Be2Zn2STe3 in Pmm2
functional: hybrid DFT (HSE06)
calculated minimum vertical band gap: 2.368 eV

TiRu6P4 in P-6m2
functional: DFT (r2SCAN)
ρ: 8.740 g/cm^3
average nearest-neighbor distance: 2.357 Å
a: 6.839 Å
c lattice constant: 3.650 Å
mean Ti-site bond distance (CN = 12): 2.902 Å

Zr2BTe in P63/mmc
functional: PET-MAD-S 1.6 (machine-learned potential)
minimum optical phonon frequency ω_min at the Γ point (imaginary modes negative): 88.38 cm⁻¹

MgSc2In in P4/mmm
functional: SG4
elastic modulus C13: 55.79 GPa
elastic modulus C33: 83.28 GPa
elastic modulus C44: 63.27 GPa
Drude ħω_p (rms average over x, y and z): 3.317 eV
ħω_p,ab: 3.562 eV
unscreened plasma frequency along c: 2.764 eV

cubic Si3N4, uniaxially strained by +3% along [111]
functional: PET-OMat-S (machine-learned potential)
directionally averaged lattice thermal conductivity κL at 300 K: 73.25 W/m·K
phonon thermal conductivity perpendicular to the c-axis at 300 K: 74.14 W/m·K
phonon thermal conductivity along the c-axis at 300 K: 71.45 W/m·K
isotropic average of the lattice thermal conductivity tensor at 300 K in the absence of isotopic disorder: 74.83 W/m·K
lab value: unstrained Si3N4 (P63/m): thermal conductivity 69 W/(m K) (in the basal plane, 300 K); unstrained Si3N4 (phase not stated): thermal conductivity 29 W/(m K) (ceramic, 298 K, hot-pressed); unstrained Si3N4 (β, P63/m): thermal conductivity 180 W/(m K) (single crystal, along c, single grain within a sintered ceramic, thermoreflectance microscopy)

γ′-TaCo3, +0.75% equibiaxial strain in (001)
functional: PBEsol+DMFT
largest lasting magnetic moment of any d shell in the paramagnetic regime: 0.230 μ_B
maximum instantaneous local moment of a d shell: 1.445 μ_B
ratio of the quasiparticle effective mass to the band mass: 1.492

CaSnO3 in R3c
functional: hybrid DFT (HSE06)
ρ: 5.448 g/cm^3
average nearest-neighbor distance: 2.093 Å
a: 5.596 Å
c lattice constant: 13.95 Å
mean Sn-site bond distance (CN = 6): 2.062 Å
lab value: CaSnO3 (perovskite type, Pnma): density 5.572 g/cm³ (X-ray cell volume)

NiAl7 in Fm-3m
functional: PBEsol+DMFT
largest lasting magnetic moment of any d shell in the paramagnetic regime: 0.026 μ_B
maximum instantaneous local moment of a d shell: 0.974 μ_B
ratio of the quasiparticle effective mass to the band mass: 1.052

Al3As2Sb in Cmc21
functional: PET-OMAD-S (machine-learned potential)
remark: without LO-TO splitting
highest optical phonon frequency at Γ: 359 cm⁻¹

Ga2Al4P5As in P3m1
functional: SevenNet-0 (machine-learned potential)
atomic volume: 21 Å3/atom

MgLi2SiTe4 in I-42m, uniaxially strained by +2% along [100]
functional: hybrid DFT (HSE06)
calculated VBM–CBM gap: 2.2 eV

Hf2NiGa3 in R-3m
functional: hybrid DFT (HSE06)
atomic volume: 16 Å3/atom

chalcopyrite ZnGeAs2
functional: DFT (LDA)
heat of formation: -0.1 eV per atom
lab value: formation enthalpy -73.2 kJ/mol

Ga5AlP4As2 in P3m1
functional: DFT (LDA)
heat of formation: -0.3 eV per atom

Mg4SnSe2Te3 in R3m, -2% biaxial strain in the (0001) plane
functional: r²SCAN+rVV10
calculated VBM–CBM gap: 0.2 eV

RbNa4AuP2 in R-3m
functional: PET-MAD-S 1.6+D3(BJ) (machine-learned potential)
heat of formation: -0.6 eV per atom

Hf3S4Se2 in P3m1
functional: DFT (LDA)
remark: doubtful: it includes the strain energy of another functional's geometry
heat of formation: -1.6 eV per atom

Ga3SbTe2 in P-3m1
functional: DFT (r2SCAN)
c-axis resistivity–mean free path product: 14.89 10⁻¹⁶ Ω m²

Ag2In in R3m
functional: PET-OMAD-S (machine-learned potential)
atomic volume: 19 Å3/atom

Ti4ZrS5Se5 in P3m1
functional: DFT (r2SCAN)
remark: doubtful: it includes the strain energy of another functional's geometry
heat of formation: -1.4 eV per atom

MoCu3 in Fm-3m
functional: hybrid DFT (HSE06)
electronic DOS in a window of about ±0.2 eV centered on the Fermi energy: 0.549 states/eV per atom
average Fermi velocity: 3.906 10⁵ m/s

ZrVP in P-62m, cell parameters taken from ZrMoP
functional: hybrid DFT (HSE06)
net spin moment: 0.5 Bohr magnetons per atom

Cu2B2STe2Se in C2
functional: DFT-PBEsol
electron effective mass m*: 0.34 m_e

Ba2AgAuSb2 in Pc, uniaxially strained by +1% along [100]
functional: DFT-PBEsol
total energy per atom referenced to zero strain: 0.518 meV per atom
applied uniaxial stress (σ > 0 for tension): 0.540 GPa